DFT results

formula; space group; system; theory; calculated band gap [eV]; experimental value
Ga2Ir(10-10) surface; P-62m, #189; slab thickness = 12.3 Å; HISS; 0.00; -
Na2Se2Sr; P-3m1, #164; -; GGA-PBEsol; 2.34; -
ordered Hg0.4Zn0.6S; Cm, #8; -; M06-SX; 1.81; -
Y2ZrZn3; P-3m1; (10-10) surface, 12.6 Å film; HISS; 0.00; -
Ti3MnPd4; P4/mmm; (110) surface, 8.7 Å film; HSE; 0.00; -
CaO2(001) surface; Immm, #71; slab thickness = 6.8 Å; HSEsol; 3.67; -
Cu8Pd; I4/mmm, #139; -; HISS; 0.00; -
BiMg5(10-10) surface; P-62m, #189; slab thickness = 19.2 Å; rMS-RPBEl; 0.00; -
Al4As4CdSe(11-20) surface; R3m, #160; slab thickness = 6.1 Å; HSE; 1.14; -
Mg3Se4Sn(100) surface; I-42m, #121; slab thickness = 9.2 Å; r²SCAN; 0.00; -
NbPt; Pmma; (100) surface, 11.5 Å film; HSE; 0.00; bulk NbPt (phase not stated): band gap = 0 eV (a metal, no gap)
CaZn; Pm-3m; (110) surface, 10.2 Å film; HSE; 0.00; -
Br2OV; Immm, #71; sheet, 3-layer stack; PBEsol+DMFT; 0.26; -
Ge2LaPdSi; -; (100) film, thickness ≈ 11 Å, indices referred to the ordered cell, Pr substituted for the outermost La; GGA-PBEsol; 0.00; -
CCrGeMn2; I4/mcm, #140; -; HSE; 0.00; -
ordered Zn0.75Hg0.25S0.75Se0.25; Amm2, #38; -; r²SCAN; 1.38; -
Ca2Ta2NiPd11; I4/mmm; -; N12; 0.00; -
PtRh4Ti5; P4/mmm, #123; -; HSE; 0.00; -
MgAs2; Cmce; -; HSE; 0.47; -
CuPd2(110) surface; I4/mmm, #139; slab thickness = 9.6 Å; HSE; 0.00; -
Cd6Se5Te(10-10) surface; P31m, #157; slab thickness = 19.6 Å; HSE; 1.89; -
BiGe2SbSe5; Cm, #8; -; HSE; 0.58; -
NbAs2; C2/m; (100) surface, 16.3 Å film; HSE; 0.00; bulk NbAs2 (C2/m): band gap = 0 eV (a metal, no gap)
Al2HfSc4(0001) surface; R-3m, #166; slab thickness = 7.3 Å; HSE; 0.00; -
M-type GdTaO4; C2/c; (010) surface, 11.0 Å film; HSE12; 5.85; -
N4Sc4Ti; I4/m, #87; -; HISS; 0.00; -
As4La5S(110) surface; I4/mmm, #139; slab thickness = 12.1 Å; HSE; 0.00; -
O11Ta2W2; R-3m, #166; -; TM; 3.00; -
HfIn2; Cmmm; (010) surface, 20.2 Å film; r2SCAN+SOC; 0.00; -
Au; C2/m; (110) surface, 9.9 Å film; HISS+SOC; 0.00; bulk Au (Fm-3m): band gap = 0 eV (a metal, no gap)
ordered In0.2Ga0.8As(010) surface; Cm, #8; slab thickness = 4.1 Å; BEEF-vdW; 1.55; In0.2Ga0.8As (alloy, F-43m): band gap = 1.13 eV (film, 300 K, direct, epitaxial single crystal on (100) GaAs, n = 1e17 to 1e18 cm-3, electroreflectance)
orthorhombic TlO4Cl; Pnma; (010) surface, 8.6 Å film; r2SCAN+rVV10; 5.10; -